DFT results

SOGGA run on Nb2SeS [Pmm2], 3 + 3 superlattice finished: volume = 16.0 Å³ per atom
r²SCAN run on Cu2RbCl2I [P21/m] finished: volume = 26.9 Å³ per atom
SevenNet-0+D3(BJ) (machine-learned potential) run on Sn2MgCaO6 [C2/m], 2/2 superlattice finished: volume = 11.7 Å³ per atom
r²SCAN run on Sn2GaZr [I4/mmm] finished: volume = 21.6 Å³ per atom
AM05 run on chalcopyrite copper indium disulfide [I-42d] finished: volume = 21.2 Å³ per atom [lab value: volume 21.20 Å³/atom (diffraction)]
HSE run on SnAlPd2 [Pmc21], 1/1 superlattice finished: volume = 17.4 Å³ per atom
r²SCAN run on BiSnIn4Au4 [P3m1], 2/2 superlattice finished: volume = 24.9 Å³ per atom
HSE run on CuInSeS [Pm], 2 + 2 superlattice finished: volume = 23.1 Å³ per atom
GGA-PBEsol run on Cr2V2NbTa [P-4m2], 2/2 superlattice finished: volume = 14.1 Å³ per atom
HSE run on LaYCd6 [P4/mmm], 1 + 1 superlattice finished: volume = 24.2 Å³ per atom
GGA-PBEsol run on ScNbO4 (scandium orthoniobate) [P21212] finished: volume = 11.6 Å³ per atom
GGA-PBEsol run on LuSe2 [P4/nmm] finished: volume = 21.2 Å³ per atom
r²SCAN run on Cu2RbKC4 [P4/mmm], 2/2 superlattice finished: volume = 23.7 Å³ per atom
SevenNet-0 (machine-learned potential) run on Sn2Ta3Zr [Fmm2] finished: volume = 20.8 Å³ per atom
GGA-PBEsol run on AuAgGeO2 [C2/c] finished: volume = 15.4 Å³ per atom
r²SCAN run on Am2O2BrCl [P21/m], 2/2 superlattice finished: volume = 19.5 Å³ per atom